We ran SOGGA on KBO$_{2}$ in I$\bar{4}$2d, tetragonal and found that its E$_{form}$ is -2.13 eV/atom. As measured, KBO2 (R-3c) has a formation enthalpy of -981.6 kJ/mol (298.15 K).
We ran r2SCAN+D3(BJ)-ATM on Sc2ZnTiO6 in R-3 and found that its minimum optical phonon frequency ω$_{min}$ at the Γ point (imaginary modes negative) is 128.6 cm⁻¹, its mean high-frequency relative permittivity is 4.925, its directionally averaged long-wavelength refractive index is 2.219 and its Δn (n$_{e}$ − n$_{o}$) is 0.031.
When ordered Na$_{0.5}$Li$_{0.5}$Br in P4/mmm, tetragonal is calculated with DFT-PBEsol, the v$_{t}$ (polycrystal) is 2.076 km/s and the Debye temperature from elastic constants is 240.6 K.
When LaCuO3 in R-3c (-0.5% biaxial strain in the (10-10) plane) is calculated with DFT (r2SCAN), the average volume per atom is 11.4 Å³/atom. Experiment gives unstrained LaCuO3 (R-3c) a volume of 11.54 Å³/atom (diffraction).
We ran DFT-PBEsol on BeCdHg$_{2}$Te$_{4}$ in P$\bar{4}$2m, tetragonal (remark: doubtful) and found that its lattice thermal conductivity κ$_{L}$ along c at room temperature is 1.513 W/m·K.
When LiNaGeF$_{6}$ in P312, trigonal is calculated with DFT-PBEsol (remark: without LO-TO splitting), the highest Γ-point phonon frequency is 588 cm⁻¹.
When ordered Rb$_{0.5}$K$_{0.5}$AuSe$_{0.5}$S$_{0.5}$ in Amm2, orthorhombic ((001) plane strained biaxially by -0.5%) is calculated with DFT (r2SCAN), the longest S–neighbour distance in the first coordination sphere is 2.318 Å and the lattice strain perpendicular to the (001) planes is 0.360 %.
When YHfPt4Zn2 in P-6m2 is calculated with BEEF-vdW, the average volume per atom is 18.4 Å³/atom.
We ran DFT-PBEsol on Ca3Zn3Bi2SbH3 in R3 and found that its compression modulus is 48 GPa.
We ran HISS on NbWRhCu in Pmm2, orthorhombic and found that its DOS near E$_{F}$ (about ±0.2 eV) is 0.468 states/eV per atom and its avg. Fermi velocity v$_{F}$ is 5.497 10⁵ m/s.
When Ca$_{2}$ScTaO$_{6}$ in I4/m, tetragonal is calculated with AM05 (remark: doubtful), the conduction-band effective mass is 0.87 m_e.
When SrAuAl3 in I4mm is calculated with PET-OMAD-S (machine-learned potential), the compression modulus is 68 GPa.
When Sc$_{3}$PdNi$_{2}$ in P4/mmm, tetragonal is calculated with DFT (r2SCAN), the phonon-limited in-plane resistivity ρ$_{ab}$ at room temperature is 10.51 μΩ-cm, the c-axis electron-phonon resistivity at room temperature is 10.86 μΩ-cm, the λ$_{ep}$ is 0.303 and the electron mean free path (EMFP) at room temperature is 8.186 nm.
We ran DFT (r2SCAN) on ordered MgS$_{0.5}$Te$_{0.5}$ in R3m, rhombohedral and found that its average volume per atom is 27.8 Å³/atom.
When RuPdNi2 in P4/mmm is calculated with PET-OMat-S (machine-learned potential), the compression modulus is 196 GPa.
We ran rSCAN on YSc$_{2}$InN$_{4}$ in I4/mmm, tetragonal (remark: doubtful: it includes the strain energy of another functional's geometry) and found that its E$_{form}$ is -1.52 eV/atom.